Computed values

Formula, Symmetry, Case, Theory, Remark, Result, measured
alpha-Bi2SeO5, Aem2, -, sX-LDA, -, calculated band-gap energy 3.8 eV, -
In3GaSb4, I-42m, -2% uniaxial strain along [110], r2SCAN, -, lattice parameter a 6.393 Å; c lattice constant 26.02 Å; ρ 5.630 g cm⁻³; mean NN distance 2.727 Å; min. Sb–1NN distance 2.665 Å; longest center-to-vertex distance in the Sb coordination polyhedron 2.839 Å, -
MgGeO3, Pbca, -, PBEsol, -, lowest ω_opt(Γ) (< 0 if imaginary) 55.57 cm-1, -
Pb2GeCl6, R-3m, -, DD-RSH-CAM, -, calculated smallest valence-to-conduction band gap at the same k-point 4.534 eV, -
K₂TlPO₄, "Imm2, No. 44", under biaxial strain of +1.5% in the (001) plane, PBEsol, -, calculated smallest valence-to-conduction band gap at the same k-point 3.747 eV, -
P, P42/mnm, -, r2SCAN+D3(BJ), -, optical reflectivity at a wavelength of 589 nm 65.06 %; n at 589 nm 4.274; imaginary part of the refractive index at 589 nm 4.594; imaginary part of the refractive index at 193 nm 2.331, "P (white (yellow), I-43m): refractive index 2.144"
V₄Se₇S, "P3m1, No. 156", ferromagnetic (0001) sheets with alternating magnetization, MS-PBEl, -, density of states within about 0.4 eV of the Fermi energy 0.453 states/eV per atom; largest on-site spin moment 1.323 μ_B, -
Fe6NO, R-3, -, PBEsol, -, ρ 7.760 g cm⁻³; mean NN distance 1.865 Å; lattice parameter a 4.625 Å; c lattice constant 12.65 Å; average Fe-site bond length (2 nearest neighbors) 1.889 Å, -
LiZrCoSi, "F4̄3m, No. 216", lattice fixed to that of LiZrIrSi, r2SCAN, -, net magnetic moment μ 0.0 μB per atom, -
ZnGa₂S₄ (zinc thiogallate), "P3̄m1, No. 164", at 8 gigapascals, SevenNet-0+D3(BJ) (machine-learned potential), -, cell volume per atom 18 Å3/atom, -
LaIrH6, R-3m, -, PET-OMat-S (machine-learned potential), -, enthalpy of formation -0.5 eV/atom, -
Al₇N₃Sb₂As₂, "P1, No. 1", -, PBEsol, -, direction-averaged hole mass m_h (harmonic mean) 0.866 m_0; median photon energy of the optical transitions 3.372 eV, -
Sc₂O₃ (scandia), "Pbca, No. 61", -, PBEsol, -, cell volume per atom 11 Å3/atom, Sc2O3 (Ia-3): volume 11.96 Å³/atom (diffraction)
Hf₂TaWC₄, "C2/m, No. 12", -, r2SCAN, -, cell volume per atom 11 Å3/atom, -
C₁₀H₂₄Cu₂N₄O₈, "P1̄, No. 2", at 2 gigapascals, r2SCAN+D3(BJ)+SOC, not the ground state, largest on-site spin moment 0.607 μ_B; magnitude of the largest atomic orbital magnetic moment 0.043 μ_B, -
NaAgTlAlS₄, "I4̄, No. 82", lattice fixed to that of CuAgTlAlS₄, HSE06, -, calculated band-gap energy 2.5 eV, -